First-principles data

compound  symmetry  case  lab value  functional  remark  result
trigonal HfSnS2Se2  P3m1  gallium substituting for tin (Ga_Sn), on 1 of 4 sublattice sites  -  rev-vdW-DF2  doubtful: the moment doesn't fit the electron count, so bands are partly filled on this k-mesh  net spin moment of the cell 0.779 μB; largest spin moment on one atom 0.073 μB
C40 CrSi2 (0001) surface  -  film 8.5 angstroms in thickness  CrSi2 (C40, P6222): work function = 3.9 eV  r2SCAN  doubtful  work function 4.21 eV
α-WP2 (1 0 0) surface  -  film 14.9 angstroms in thickness  -  r2SCAN  -  density of states within about 0.2 eV of the Fermi level 0.404 states/eV per atom
orthorhombic NiGe  Pnma  -  volume = 13.40 Å³/atom (diffraction)  LDA  -  volume 12.7 Å³ per atom
marcasite-type RuSb2  -  neutral ruthenium on the antimony site (Ru_Sb), +0.8% biaxial strain in the (001) plane, 24-atom supercell  -  PBE  -  theoretical gap between filled and empty levels 0.000 eV
hexagonal MoCoB  P-62m  -  MoCoB (Pnma): volume = 10.39 Å³/atom (diffraction)  MACE-MPA-0 (machine-learned potential)  -  volume 10.2 Å³ per atom
tetragonal Pd2GeSi  P4/mmm  -  -  PBE  -  density of states within about 0.2 eV of the Fermi level 0.522 states/eV per atom
monoclinic HfPt2Se5Te (0 1 0) surface  Cm  film 7.5 angstroms in thickness  -  r2SCAN  doubtful: it includes the strain energy of another functional's geometry  surface energy 0.85 J/m²
BN  -  2D slab  -  PBE  -  mean in-plane Young's modulus of the sheet 275.1 N/m
monoclinic Ge3Sn3N8  C2  neutral nitrogen vacancy (V_N) (site 3 of 4), calculated in a cell of 28 atoms  -  PBE+D3(BJ)  doubtful: the moment doesn't fit the electron count, so bands are partly filled on this k-mesh  net spin moment of the cell 0.629 μB; largest spin moment on one atom 0.078 μB
rhombohedral Ti2CN  R-3m  neutral titanium vacancy (V_Ti), calculated in a cell of 28 atoms  -  PBE  -  mean outward shift of the defect site's first shell of neighbours 0.079 Å; largest shift of a host atom 0.100 Å
BaSc2HfO6  Pmc21  -  -  LDA  doubtful: it includes the strain energy of another functional's geometry  energy of formation -3.80 eV per atom
CuPt-ordered In2PAs (11-20) surface  R3m  film 8.4 angstroms in thickness  -  rSCAN  -  electron affinity 4.01 eV
4H-SnS2  P63mc  sheet, 1 layer  bulk SnS2 (P-3m1): smallest direct gap = 2.88 eV (optical measurement)  LDA  -  theoretical smallest direct gap 1.662 eV
hexagonal Ti4TeS3  P-6m2  -  -  PBE  -  density of states within about 0.4 eV of the Fermi level 0.707 states/eV per atom
Al2Ni  P-3m1  (11-20) surface, 5.6 Å film  -  PBE  -  theoretical band gap 0.00 eV